DFT results

With HSE06, we obtain for NaCsSeO$_4$ (I-4, #82) a computed energy band gap of 5.79 eV. Calculations on orthorhombic copper germanate (Pmma, #51) (+1% (001) biaxial strain, out-of-plane dimension fixed) with rVV10 (remark: not the ground state) yield a magnetization M of 0.20 μB/atom. With r2SCAN, we obtain for ZnIn$_2$SnN$_4$ (I-4, #82) (+2.25% shear deformation between [100] and [001]) a strain-induced change in total energy of 2.126 meV per atom and a τ of 2.084 GPa. With PBEsol, we obtain for VAgZn2 (P4/mmm) (on the lattice of VAgAl2) a phonon-limited basal-plane resistivity at 300 K of 22.68 micro-ohm cm, a c-axis electron-phonon resistivity at 300 K of 29.93 micro-ohm cm, a total EPC strength λ of 0.454 and an electronic mean free path at T = 300 K of 5.237 nm. Calculations on Mo$_2$IrRh (Pmm2, #25) with vdW-DF2 (remark: doubtful: it includes the strain energy of another functional's geometry) yield a formation enthalpy of -0.11 eV/atom. With LDA, we obtain for LaZnSi (P-6m2, #187) (+3% (0001) biaxial strain, out-of-plane dimension fixed) a computed energy band gap of 0.00 eV. Calculations on NbMo$_2$VSi$_4$ (Pmm2, #25) with HSEsol+SOC yield a computed energy band gap of 0.00 eV. With PBEsol, we obtain for MgHgZnS$_3$ (Pmm2, #25) (remark: without LO-TO splitting) a highest phonon wavenumber at q = 0 (without LO–TO splitting) of 380 cm-1. With r2SCAN, we obtain for Ta$_3$Pd (Pm-3n, #223) a computed energy band gap of 0.00 eV. In the lab, Cs2LiScCl6 (R-3m) at ambient pressure shows a volume of 27.66 Å³/atom (diffraction). With HSE12s, we obtain for Cs$_2$LiScCl$_6$ (Fm-3m, #225) (pressurized to 1 GPa) a mean atomic volume of 26.3 Å3/atom. With PBEsol, we obtain for Cs$_2$NaInI$_4$ (P2/m, #10) (+1% equibiaxial strain in (001)) a lowest zone-center optical phonon frequency (negative if imaginary) of 18.16 cm-1, a mean clamped-ion dielectric constant of 3.770 and a polarization-averaged long-wavelength refractive index of 1.942. With r2SCAN, we obtain for Ge$_3$Te (P4/mmm, #123) a mean atomic volume of 22.8 Å3/atom. With r2SCAN, we obtain for Rh$_3$Al (I4/mmm, #139) (with the lattice vectors of Ag$_3$Al) an average nearest-neighbor distance ⟨d$_{NN}$⟩ of 2.854 angstrom and a Rh-site bond length averaged over the 12 nearest neighbours of 2.865 angstrom. With r2SCAN, we obtain for CuNb$_2$Sb$_3$ (P-4m2, #115) (remark: without LO-TO splitting) a highest phonon wavenumber at q = 0 (without LO–TO splitting) of 223 cm-1. Calculations on CrAu$_2$Pd (P4/mmm, #123) with MACE-MPA-0 (machine-learned potential) yield a bulk modulus of 140 GPa. Measurements on TaTe2 (C2/m) find a volume of 26.32 Å³/atom (diffraction). Calculations on 1T-tantalum ditelluride (P-3m1, #164) with sX-LDA yield a mean atomic volume of 25.7 Å3/atom. Calculations on MgBeZn$_4$Se$_2$Te$_4$ (Cm, #8) with r2SCAN-L yield an electron band mass of 0.16 m0. With LDA, we obtain for Na$_3$AsSe$_4$ (I-42m, #121) (with the lattice vectors of Na$_3$SbSe$_4$) a computed minimum vertical band gap of 1.359 eV. With r2SCAN+SOC, we obtain for Hf$_6$AuSn (Pm-3, #200) (remark: doubtful: it includes the strain energy of another functional's geometry) a formation enthalpy of -0.30 eV/atom. Calculations on Cd3Mg2S4Te (R3m) with r2SCAN0 yield a computed minimum vertical band gap of 2.343 eV. With HSE06, we obtain for Mg$_2$Sn$_2$PAs$_3$ (C2, #5) a formation enthalpy of -0.39 eV/atom. With MACE-MPA-0 (machine-learned potential), we obtain for Ti$_2$Rh$_2$CoNi$_3$ (Fmmm, #69) a modulus of rigidity (Hill average) of 108.6 GPa, an E$_{VRH}$ of 276.4 GPa, a max. Γ phonon freq. (computed cell) of 263.5 cm-1, a mixing energy relative to TiRhCo$_2$ and TiRhNi$_2$ in the P4/mmm structure of 0.469 meV per atom, a Poisson's ratio ν$_H$ in the Hill approximation of 0.272 and a longitudinal wave velocity of the polycrystalline aggregate of 6.310 km/s. Calculations on BaLaNb2O6 (P4/mmm) with MACE-MPA-0 (machine-learned potential) yield a lowest zone-center optical phonon frequency (negative if imaginary) of -79.31 cm-1. With r2SCAN+SOC, we obtain for W$_6$B$_3$C (Amm2, #38) a N(E) within ~0.2 eV of E$_F$ of 0.481 states/eV per atom.